{"compound": "SrAl2C2", "space_group": "P-3m1, no. 164", "method": "PBEsol", "atomic volume [Å3/atom]": 14.0}
{"compound": "BaNi2P2", "space_group": "I4/mmm", "system": "at 1.5 GPa", "method": "optPBE-vdW", "atomic volume [Å3/atom]": 18.4}
{"compound": "Cd2Hg2STe3", "space_group": "P3m1, no. 156", "method": "HSE06", "atomic volume [Å3/atom]": 32.9}
{"compound": "PtN2O2", "space_group": "R-3m, no. 166", "method": "rVV10", "remark": "doubtful: it relaxed to a cell whose proportions differ from the given one's by over 8%", "atomic volume [Å3/atom]": 13.8}
{"compound": "AgAu5Zn2", "space_group": "I4/mmm, no. 139", "method": "PBEsol", "atomic volume [Å3/atom]": 16.2}
{"compound": "Ca2AuP", "space_group": "R3m", "method": "optB88-vdW", "atomic volume [Å3/atom]": 26.6}
{"compound": "Ba2CdWO6", "space_group": "I4/m, no. 87", "system": "at a pressure of 6 GPa", "method": "HSE06", "atomic volume [Å3/atom]": 14.0}
{"compound": "AlSiP", "space_group": "R3m, no. 160", "method": "LDA", "atomic volume [Å3/atom]": 20.2}
{"compound": "ordered Mg0.5Zn0.5O", "space_group": "P63mc, no. 186", "method": "PBEsol", "atomic volume [Å3/atom]": 11.9}
{"compound": "SnSe2", "space_group": "R-3m, no. 166", "system": "at a pressure of 3 GPa", "method": "r2SCAN+rVV10", "atomic volume [Å3/atom]": 24.6, "experiment": "SnSe2 (P-3m1) at ambient pressure: volume 25.73 Å³/atom (diffraction)"}
{"compound": "V6Mo3MnCr2", "space_group": "Cmmm, no. 65", "system": "uniaxial [010] strain of +1.2%", "method": "PBEsol", "atomic volume [Å3/atom]": 12.9}
{"compound": "ZrAuGe2", "space_group": "P4/nmm, no. 129", "method": "r2SCAN", "atomic volume [Å3/atom]": 18.1}
{"compound": "Cd4HgSTe4", "space_group": "R3m, no. 160", "method": "PBEsol", "atomic volume [Å3/atom]": 32.2}
{"compound": "CuO", "space_group": "P42/mmc, no. 131", "system": "uniaxial [001] strain of +1.2%", "method": "r2SCAN", "atomic volume [Å3/atom]": 10.7, "experiment": "unstrained CuO (C2/c): volume 10.11 Å³/atom (diffraction)"}
{"compound": "LaScCuSi2", "space_group": "I-4m2, no. 119", "method": "r2SCAN", "atomic volume [Å3/atom]": 19.9}
{"compound": "α-cristobalite SiO2", "method": "r2SCAN", "atomic volume [Å3/atom]": 14.4, "experiment": "volume 14.27 Å³/atom (296 K, diffraction)"}
{"compound": "body-centered cubic Nb", "system": "uniaxial [001] strain of +1.5%", "method": "PET-MAD-S 1.6 (machine-learned potential)", "atomic volume [Å3/atom]": 18.3, "experiment": "unstrained Nb (Im-3m): volume 18.56 Å³/atom (diffraction)"}
{"compound": "Zn2ZrO4", "space_group": "Fd-3m", "method": "r2SCAN", "atomic volume [Å3/atom]": 11.7}
{"compound": "Sn2PbSi5", "space_group": "Cmm2, no. 35", "method": "PET-OMAD-S (machine-learned potential)", "atomic volume [Å3/atom]": 25.4}
{"compound": "RuPt", "space_group": "P4/nmm, no. 129", "method": "PBEsol", "atomic volume [Å3/atom]": 14.2}
{"compound": "MnRuCoAl", "space_group": "F-43m, no. 216", "method": "r2SCAN", "atomic volume [Å3/atom]": 12.3}
{"compound": "HfTa2Al4", "space_group": "I4/mmm, no. 139", "method": "PBEsol", "atomic volume [Å3/atom]": 17.1}
{"compound": "PdNiGe", "space_group": "P4/nmm", "system": "+0.75% biaxial strain in the (110) plane", "method": "PET-OMAD-S (machine-learned potential)", "atomic volume [Å3/atom]": 13.4}
{"compound": "ordered Sn0.5Ge0.2Si0.3", "space_group": "R3m, no. 160", "system": "at a pressure of 1 GPa", "method": "rev-vdW-DF2", "atomic volume [Å3/atom]": 28.5}
{"compound": "BeZnCdS2Se", "space_group": "P21, no. 4", "method": "SCAN0", "atomic volume [Å3/atom]": 19.9}
{"compound": "LiScC", "space_group": "F-43m, no. 216", "method": "r2SCAN", "atomic volume [Å3/atom]": 12.5}
{"compound": "half-Heusler NbIrGe", "method": "r2SCAN", "atomic volume [Å3/atom]": 17.9, "experiment": "NbIrGe (Pnma): volume 15.52 Å³/atom (diffraction)"}
{"compound": "SrNiAuCd", "space_group": "R3m", "method": "r2SCAN", "atomic volume [Å3/atom]": 23.4}
{"compound": "NbW2MoB4", "space_group": "Amm2, no. 38", "method": "PBEsol", "atomic volume [Å3/atom]": 10.4}
{"compound": "MgSnO3", "space_group": "Cmcm, no. 63", "method": "PBEsol", "atomic volume [Å3/atom]": 10.9}
{"compound": "ordered Cd0.5Zn0.5Te", "space_group": "P-4m2, no. 115", "method": "bond-order (force field)", "atomic volume [Å3/atom]": 30.6}
{"compound": "MoAs", "space_group": "P-6m2, no. 187", "system": "uniaxial [0001] strain of -3%", "method": "r2SCAN", "atomic volume [Å3/atom]": 16.0}